Crystal & Symmetry & Functional & Remark & Result & experimental value \\
\hline
Zr3Ni3Ga8 & No. 12 & r2SCAN & - & NN Ni–Ga separation 2.31 Å; NN Zr–Ga separation 2.84 Å & - \\
SrTi(AsO4)2 & No. 12 & r2SCAN & - & B/G 1.43; speed of sound (longitudinal) 5.46 km s⁻¹; transverse acoustic velocity 3.28 km s⁻¹; Debye sound velocity vD 3.63 km s⁻¹; T_Debye 450 K; minimum lattice thermal conductivity 1.2 W m-1 K-1 & - \\
Cr4RhPd & F-43m & r2SCAN & - & imaginary part of the interband dielectric function at 3 eV 20; imaginary part of the interband dielectric function at 5 eV 11 & - \\
TlAgFeBr4 & I-4 & r2SCAN+U+rVV10 & - & m*_DOS (electrons) 11 mₑ; 300 K effective density of conduction-band states NC 8.6e+20 cm⁻³; energy distance to the next-lowest conduction band with the same spin orientation 0.29 eV; separation between the spin-up and spin-down conduction band minima 1.11 eV; effective mass (holes) 2.4 mₑ; DOS effective mass m*_DOS (holes) 1.9 mₑ & - \\
Ti2WMoC3 & No. 8 & r2SCAN & - & C44 155 GPa; C55 152 GPa; C66 181 GPa; C15 46.8 GPa; C25 4.0 GPa; C35 67.1 GPa & - \\
C16H28N2O4 & No. 2 & r2SCAN+rVV10 & - & compression modulus 12 GPa & - \\
Mn7F16 & No. 148 & HSE06 & - & max abs(m) in Mn atomic spheres 4.18 Bohr magnetons & - \\
C14H12O8S4 & No. 2 & r2SCAN+rVV10 & - & electron effective mass m* 3.60 mₑ & - \\
SrMg2Au2Ge2 & No. 166 & r2SCAN & - & shear modulus μ 39.4 GPa; Young's modulus 98.7 GPa; Poisson's ratio ν 0.25; crystal density 7.34 g/cm^3; bulk modulus under hydrostatic loading 63.9 GPa; A^U 0.50 & - \\
Ba3Sr2Bi3 & No. 193 & r2SCAN+rVV10 & - & C11 66.5 GPa; C12 21.2 GPa; C13 10.7 GPa; C33 44.1 GPa; C44 15.0 GPa & - \\
AgGe2SiAs4 & No. 42 & r2SCAN & - & computed energy band gap 0.00 eV & - \\
ScCo4B & No. 191 & r2SCAN & - & PDOS(EF) of scandium 3d orbitals per eV per atom of Sc 0.52; PDOS(EF) of cobalt 3d orbitals per eV per atom of Co 1.12; PDOS(EF) of boron 2p orbitals per eV per atom of B 0.20 & - \\
Bi2Nb3Se6 & No. 193 & r2SCAN+rVV10 & - & Re(ε) at 633 nm 9.0; Im(ε) at 633 nm 11 & - \\
TaNb & Pm-3m & r2SCAN & - & ΔHf 0.01 eV atom⁻¹ & - \\
NbMo & No. 129 & r2SCAN & - & imaginary part of the interband dielectric function at 0.5 eV 44; imaginary part of the interband dielectric function at 0.75 eV 39; imaginary part of the interband dielectric function at 1 eV 32; imaginary part of the interband dielectric function at 1.25 eV 28; imaginary part of the interband dielectric function at 1.5 eV 30; imaginary part of the interband dielectric function at 2 eV 26 & - \\
ZnAl2 & No. 164 & r2SCAN & metallic, and in good metals electrons carry most of the heat & B/G 3.03; speed of sound (longitudinal) 5.54 km s⁻¹; transverse acoustic velocity 2.65 km s⁻¹; Debye sound velocity vD 2.98 km s⁻¹; T_Debye 356 K; minimum lattice thermal conductivity 0.97 W m-1 K-1 & - \\
AgMn2InS4 & I-42m & HSE06 & - & computed smallest direct band-gap energy Eg,dir 2.64 eV & - \\
Cd2As3I & No. 15 & r2SCAN+rVV10 & - & shear modulus μ 22.8 GPa; Young's modulus 58.5 GPa; Poisson's ratio ν 0.28; crystal density 6.00 g/cm^3; bulk modulus under hydrostatic loading 44.3 GPa; A^U 0.28 & - \\
Ba3BiPd2O9 & C2/c & r2SCAN & - & ρλ product along the least favorable axis 66.2 ×10⁻¹⁶ Ω m² & - \\
NaLiRhO3 & No. 12 & r2SCAN & - & mean atoms-in-molecules (AIM) charge on Na 0.87 e; mean atoms-in-molecules (AIM) charge on Li 0.91 e; mean atoms-in-molecules (AIM) charge on Rh 1.56 e; mean atoms-in-molecules (AIM) charge on O -1.11 e & - \\
Ba2As2Se5 & No. 46 & r2SCAN+rVV10 & - & V/N 30.8 Å³/atom & Ba2As2Se5 (P21): volume = 29.21 Å³/atom (293 K, diffraction) \\
Hf3NbFe4 & No. 123 & r2SCAN & - & electronic density of states N(EF) with SO coupling 0.48 per eV per atom; cohesive energy including spin-orbit coupling 5.45 eV atom⁻¹ & - \\
KDyP4O12 & C2/c & r2SCAN & - & C11 97.9 GPa; C12 2.2 GPa; C13 15.4 GPa; C22 66.4 GPa; C23 26.2 GPa; C33 110 GPa & - \\
Cs4Ce3PuSe8 & No. 166 & r2SCAN+rVV10 & - & distance to the convex hull 1 meV atom⁻¹; crystal binding energy relative to isolated atoms 4.57 eV atom⁻¹; crystal density 5.48 g/cm^3 & - \\